Simulation summary

1. VPdIr2Pt2 in Cm, 2 + 2 superlattice: HISS+SOC calculated energy band gap 0.00 eV
2. Sr2MnZnO2SeS in P3m1, No. 156, 1/1 superlattice: hybrid DFT (HSE06) calculated energy band gap 2.72 eV
3. ordered Mg0.5Cd0.5Te0.5Se0.5 in Cm, No. 8, 4/4 superlattice: hybrid DFT (HSE06) calculated energy band gap 0.00 eV
4. MoFeIr2 in P4/mmm, No. 123: rVV10 calculated energy band gap 0.00 eV
5. La2Lu2SiGeO in P4/mmm, No. 123, 2/2 superlattice: optPBE-vdW calculated energy band gap 0.00 eV
6. NbCrB3 in Amm2, No. 38, 1/1 superlattice: optPBE-vdW calculated energy band gap 0.00 eV
7. IrSn4 in Ccce: DFT (r2SCAN) calculated energy band gap 0.00 eV [experiment: IrSn4 (I41/acd): band gap 0 eV (a metal, no gap)]
8. PtAlIn in P4/nmm, No. 129, 1/1 superlattice: hybrid DFT (HSE06) calculated energy band gap 0.00 eV
9. ordered Ca2Pt2Zn0.5Cd0.5 in Pmmn, No. 59, 2/2 superlattice: DFT (PBEsol) calculated energy band gap 0.00 eV
10. TaTiMn4B2 in Amm2, 1 + 1 superlattice: DFT (LDA) calculated energy band gap 0.00 eV
11. TiW2N in P4/nmm, No. 129: DFT (PBEsol) calculated energy band gap 0.00 eV
12. NaLaNiCuAs2 in P3m1, 1 + 1 superlattice: hybrid DFT (HSE06) calculated energy band gap 0.00 eV
13. Co2AlSi2 in P-3m1, No. 164: DFT (PBEsol) calculated energy band gap 0.00 eV
14. ordered Ba0.5Sr0.5LaNO in R3m, No. 160, 1/1 superlattice: LC-ωPBE (remark: doubtful: differences from other cells or methods may come from unequal k-meshes, smearings or other settings) calculated energy band gap 7.92 eV
15. ordered BaLaCuSe1.5S1.5 in Pm, No. 6, 1/1 superlattice: LAK calculated energy band gap 1.12 eV
16. Ba2CPNIBr in Pm, No. 6, 2/2 superlattice: DFT (LDA) calculated energy band gap 2.55 eV
17. NbMoS4 in R3m, No. 160, 1/1 superlattice: r²SCAN+rVV10 calculated energy band gap 0.00 eV
18. Sr3Pb3Sn2O2 in R-3m, No. 166, 2/2 superlattice: HISS calculated energy band gap 0.00 eV
19. Zr2Fe3W in R-3m, No. 166: hybrid DFT (HSE06) calculated energy band gap 0.00 eV
20. ordered Si0.5Ge0.5SeS in P21, No. 4, 2/2 superlattice: DD-r²SCANH calculated energy band gap 3.53 eV
21. NbWS4 in R-3m, 1 + 1 superlattice: mTASK calculated energy band gap 0.00 eV
22. ordered Cs0.5K0.5TlPb in P4mm, No. 99: AM05 calculated energy band gap 0.00 eV
23. ordered Zr0.5Ti0.5SeHBr in R3m, No. 160, 1/1 superlattice: LDA (VWN) calculated energy band gap 1.10 eV
24. Al2SeSCl2 in Pm, No. 6: rev-vdW-DF2 calculated energy band gap 3.44 eV
25. Y4PdAuPb2 in P-1, No. 2, 2/2 superlattice: AM05 calculated energy band gap 0.00 eV
26. ordered IrSnSe0.5S0.5 in P-1, No. 2, 4/4 superlattice: GW (G0W0 from r²SCAN) calculated energy band gap 1.10 eV
27. NiC in Cmcm: SCAN calculated energy band gap 0.00 eV
28. Co6NiPt in P4/mmm, No. 123, 1/1 superlattice: DFT (PBEsol) calculated energy band gap 0.00 eV
29. D0a Cu3Ti: hybrid DFT (HSE06) calculated energy band gap 0.00 eV
30. SrH2S2, isolated sheet, bilayer, 180° twist, H on top of S: HSE12s calculated energy band gap 4.87 eV
31. ordered Ba0.5Sr0.5MgCoGa2 in P4/mmm, No. 123, 1/1 superlattice: WC calculated energy band gap 0.00 eV
32. Ni2GaSnAl in P2/c, No. 13, 2/2 superlattice: hybrid DFT (HSE06) calculated energy band gap 0.00 eV